DFT results

MACE-MPA-0 (machine-learned potential) run on alpha-Si3N4, N-site O (site 2 of 4), substituted fraction x = 1/16 finished: substitution energy E_sub = -1.6 eV
PET-MAD-S 1.6 (machine-learned potential) run on WSiC2 (P63mc) finished: shear modulus (VRH average) = 110.2 GPa, Young's modulus (Voigt–Reuss–Hill average) = 286.8 GPa, elastic constant C11 = 394.1 GPa, elastic constant C12 = 151.5 GPa, elastic constant C13 = 142.4 GPa, elastic constant C33 = 513.8 GPa
GGA-PBEsol run on rock-salt SnAs (#225) finished: volume per atom = 23 Å3/atom
PBE+D3(BJ) run on cubic InN, neutral In vacancy, 32 atoms/cell finished: total spin magnetic moment of the cell = 3.074 Bohr magnetons, largest atomic spin magnetic moment = 0.592 Bohr magnetons
GGA-PBE run on Al finished: volume per atom = 17 Å3/atom; vs measured: volume = 16.60 Å³/atom (diffraction)
HSEsol run on SiO2 (Pna21), (010) surface, 14.2 Å film finished: electron affinity (EA) = 4.0 eV; vs measured: SiO2 (amorphous): electron affinity = 0.9 eV (300 K, approximate)
optB88-vdW run on monoclinic TiGe2O6 (#5), (001) slab, 5.9 Å thick finished: ionization potential (IP) = 8.1 eV
PBE+D3(BJ) run on W3MoS7Se (P3m1), neutral Mo vacancy, 48-atom cell finished: average nearest-neighbor outward relaxation at the defect site = -0.009 Å, largest atomic shift in the host crystal = 0.036 Å
GGA-PBEsol run on rhombohedral PtAg3Cu4 (#160), (11-20) slab, 4.1 Å thick finished: nearest-neighbor distance averaged over all atoms = 2.536 Å, geometric slab thickness excluding atomic radii = 2.911 Å, shortest interatomic distance d_min = 2.319 Å
GGA-PBEsol run on BiSb3S4Te2, sheet (remark: doubtful) finished: electron affinity (EA) = 5.0 eV
DFT-LDA run on Cu2Sb-type MnAlGe, (100) slab, 3.8 Å thick finished: near-Fermi-level density of states (DOS, window half-width ≈ 0.2 eV) = 0.875 states/eV per atom, spin polarisation near the Fermi level = -26.98 %, largest atomic spin magnetic moment = 2.743 Bohr magnetons
PBE+D3(BJ) run on chalcopyrite CuAlSe2 (I-42d), neutral Cu interstitial, 32-atom cell, from the pure elements (remark: doubtful: it includes the strain energy of another functional's geometry) finished: E_f = 2.7 eV